TiP-type zirconium monoarsenide, (0001)-plane biaxial strain: +3.6%, cell clamped out of plane
functional: DFT (PBEsol)
mean distance to the nearest neighbour: 2.740 Å
shortest distance from Zr to its first shell of neighbours: 2.706 Å
longest distance from Zr to its first shell of neighbours: 2.843 Å

Li$_3$In$_2$ intermetallic (R$\bar{3}$m, rhombohedral)
functional: DFT-LDA
density of states within about 0.2 eV of the Fermi level: 0.210 states/eV per atom

As2 S1 Zr2 (P$\bar{3}$m1, trigonal)
functional: DFT (PBEsol)
volume: 21.1 Å³ per atom

NiCuAl intermetallic (P3m1, trigonal)
functional: DFT-LDA
formation energy: -0.15 eV per atom

SnSi$_5$ (tin silicide) (I$\bar{4}$m2, tetragonal), (001)-plane biaxial strain: +3%, cell clamped out of plane
functional: DFT-LDA
calculated smallest direct gap: 0.186 eV

LiAgGe (P63/mmc)
functional: DFT (PBEsol)
lowest optical phonon at the zone centre (negative if imaginary): 32.01 cm⁻¹
resistivity from phonons at 300 K (in the basal plane): 23.61 μΩ cm
resistivity from phonons at 300 K (along c): 17.94 μΩ cm
electron-phonon coupling constant λ: 0.780
electrons' mean free path at 300 K: 5.986 nm

CsCl-type MgRh (Pm$\bar{3}$m, cubic)
functional: r2SCAN meta-GGA
volume: 14.8 Å³ per atom
experiment: volume = 14.88 Å³/atom (diffraction)

W$_3$Ta intermetallic (P4$_2$/mmc, tetragonal), same cell size and shape as W$_3$Mo
functional: DFT (PBEsol)
resistivity from phonons at 300 K (in the basal plane): 24.44 μΩ cm
resistivity from phonons at 300 K (along c): 24.84 μΩ cm
electron-phonon coupling constant λ: 0.474
electrons' mean free path at 300 K: 5.802 nm

Cd2AuSn (F-43m)
functional: DFT (PBEsol)
density: 10.49 g/cm³
mean distance to the nearest neighbour: 3.029 Å
lattice constant a: 6.994 Å
mean distance from the Cd site to its 8 nearest neighbours: 3.029 Å

B2 In1 N2 P1 (P3m1, trigonal)
functional: DFT (PBEsol)
calculated smallest direct gap: 0.342 eV

VMoC (vanadium molybdenum carbide) (R3m, rhombohedral)
functional: r2SCAN meta-GGA
density of states within about 0.2 eV of the Fermi level: 0.724 states/eV per atom
mean Fermi velocity: 3.688 10⁵ m/s

KAu$_2$ intermetallic (P6/mmm, hexagonal)
functional: DFT (PBEsol)
density: 8.734 g/cm³
mean distance to the nearest neighbour: 2.930 Å
lattice constant a: 4.599 Å
lattice constant c: 4.495 Å
mean distance from the K site to its 12 nearest neighbours: 3.479 Å

YIr$_2$ intermetallic (Fd$\bar{3}$m, cubic), same cell size and shape as YAl$_2$
functional: r2SCAN meta-GGA
density of states within about 0.2 eV of the Fermi level: 0.664 states/eV per atom
Drude plasma energy (mean over directions): 2.531 eV
resistivity times mean free path, ρλ (mean over directions): 24.08 10⁻¹⁶ Ω m²

PdAs2 (Pa-3)
functional: PET-OMAD-S (machine-learned potential)
bulk modulus: 119 GPa

antifluorite potassium telluride
functional: r2SCAN meta-GGA
mean electron effective mass: 0.32 electron masses

B2 ScAg (Pm$\bar{3}$m, cubic), at 10 GPa
functional: revPBE
density of states within about 0.2 eV of the Fermi level: 0.810 states/eV per atom
mean Fermi velocity: 4.538 10⁵ m/s
Drude plasma energy (mean over directions): 5.270 eV
resistivity times mean free path, ρλ (mean over directions): 9.411 10⁻¹⁶ Ω m²